First-principles data

## Co$_{4}$NbV$_{3}$ (I4/mmm, no. 139)
r2SCAN results
lattice constant a: 5.256 Å
lattice constant c: 6.979 Å
density: 8.295 g/cm³
mean distance to the nearest neighbour: 2.549 Å

## TiTaNi$_{2}$Al$_{4}$ (Pmm2, no. 25), -3% strain applied along the [001] axis
r2SCAN results
lattice constant a: 2.965 Å
lattice constant b: 4.345 Å
lattice constant c: 8.802 Å
density: 6.651 g/cm³
mean distance to the nearest neighbour: 2.530 Å
shortest distance from Ni to its first shell of neighbours: 2.422 Å

## GaBAsSb (Pmm2, no. 25), pressure: 3 GPa
r2SCAN results
lattice constant a: 3.758 Å
lattice constant b: 3.807 Å
lattice constant c: 5.541 Å
density: 5.806 g/cm³
mean distance to the nearest neighbour: 2.264 Å
shortest distance from Sb to its first shell of neighbours: 2.286 Å

## Al$_{2}$ZrO$_{5}$ (Cmcm, no. 63), (001) biaxial strain, ε = -1%
r2SCAN results
lattice constant a: 3.596 Å
lattice constant b: 9.440 Å
lattice constant c: 10.42 Å
density: 4.228 g/cm³
mean distance to the nearest neighbour: 1.872 Å
shortest distance from O to its first shell of neighbours: 1.807 Å

## CuIn$_{4}$AlSe$_{8}$ (P$\bar{4}$2m, no. 111)
r2SCAN results
lattice constant a: 5.834 Å
lattice constant c: 11.31 Å
density: 5.094 g/cm³
mean distance to the nearest neighbour: 2.461 Å

## BaZnCu$_{2}$ (C2/m, no. 12)
r2SCAN results
lattice constant a: 7.473 Å
lattice constant b: 4.313 Å
lattice constant c: 6.063 Å
density: 6.146 g/cm³
mean distance to the nearest neighbour: 2.653 Å
mean distance from Zn to its 6 nearest neighbours: 2.510 Å

## Ni$_{2}$Ga$_{2}$Sn (P$\bar{3}$m1, no. 164)
r2SCAN results
lattice constant a: 4.247 Å
lattice constant c: 4.858 Å
density: 8.216 g/cm³
mean distance to the nearest neighbour: 2.408 Å
shortest distance from Ni to its first shell of neighbours: 2.371 Å
longest distance from Ni to its first shell of neighbours: 2.833 Å

## MgYAl (P6$_{3}$/mmc, no. 194)
r2SCAN results
lattice constant a: 4.789 Å
lattice constant c: 7.112 Å
density: 3.296 g/cm³
mean distance to the nearest neighbour: 2.939 Å

## GeSiC$_{2}$ (R3m, no. 160), -0.5% strain applied along the [0001] axis
r2SCAN results
lattice constant a: 3.154 Å
lattice constant c: 16.09 Å
density: 4.481 g/cm³
mean distance to the nearest neighbour: 1.771 Å
shortest distance from Ge to its first shell of neighbours: 1.966 Å
longest distance from Ge to its first shell of neighbours: 1.966 Å

## Cu$_{2}$CdGeSeSTe$_{2}$ (Cm, no. 8)
r2SCAN results
lattice constant a: 8.341 Å
lattice constant b: 8.396 Å
lattice constant c: 7.023 Å
density: 5.662 g/cm³
mean distance to the nearest neighbour: 2.419 Å
β of the conventional cell: 126.0 °

## MgZn2O3 (P3m1), +2% biaxial strain in the (0001) plane
r2SCAN results
lattice constant a: 3.292 Å
lattice constant c: 7.759 Å
density: 4.631 g/cm³
mean distance to the nearest neighbour: 1.981 Å
shortest distance from Zn to its first shell of neighbours: 1.982 Å
longest distance from Zn to its first shell of neighbours: 2.001 Å

## hcp Ag (P63/mmc), +1% biaxial strain in the (11-20) plane
r2SCAN results
remark: doubtful: the k-mesh, or the interpolation on it, may be too coarse
lattice constant a: 2.901 Å
lattice constant c: 4.844 Å
experimental value: unstrained Ag (P63/mmc): a = 2.93, c = 4.79 Å (diffraction)